Simulation summary

Crystal & Space group & System & Functional & Remark & Volume [Å³ per atom] & experimental value \\
\hline
PtTe5 & P-1 & - & PET-OMat-S (machine-learned potential) & doubtful & 30.0 & - \\
KCuC2 & P4/mmm & - & r2SCAN & - & 22.3 & KCuC2 (P42/mmc): volume = 22.92 Å³/atom (diffraction) \\
chalcopyrite AgAlS₂ & - & - & SevenNet-l3i5 (machine-learned potential) & - & 21.7 & volume = 20.80 Å³/atom (diffraction) \\
orthorhombic CN & Pnnm & ε_[010] = -1%, uniaxial & PBEsol & - & 6.1 & - \\
rhombohedral BaY₂Si₆ & R-3m & - & LDA & - & 19.9 & - \\
monoclinic PdNb₂Se₆ & C2/m & - & optB88-vdW & - & 23.1 & - \\
trigonal Nb₂Ta₂CN₃ & P3m1 & - & PET-MAD-S 1.6 (machine-learned potential) & - & 11.1 & - \\
tetragonal MgAuCu₂ & I4/mmm & - & HISS+SOC & - & 14.7 & - \\
monoclinic CuBi₂ReO₆ & C2/m & - & PBEsol & - & 13.0 & - \\
rhombohedral LaFeO₃ & R-3c & - & LDA & doubtful & 10.8 & LaFeO3 (Pnma): volume = 12.10 Å³/atom (50 K, diffraction) \\
rhombohedral AlZn₃ & R-3m & - & HSE06 & doubtful: it relaxed to a cell whose proportions differ from the given one's by over 8% & 15.7 & - \\
tetragonal Ga₂AsSb & P-4m2 & - & PET-OMAD-S+D3(BJ) (machine-learned potential) & - & 24.7 & - \\
orthorhombic MgHN & Ama2 & - & r2SCAN+rVV10 & - & 9.5 & MgHN (P6/m): volume = 11.87 Å³/atom (300 K, diffraction) \\
Cu8SnSi & P4/m & - & optPBE-vdW & - & 13.3 & - \\
monoclinic AlBN₂ & Pm & ε_biax = -0.75% in the (100) plane & r2SCAN+rVV10 & - & 9.3 & - \\
hexagonal RbScO₂ & P6₃/mmc & - & PET-OMat-S (machine-learned potential) & - & 15.0 & volume = 14.63 Å³/atom (diffraction) \\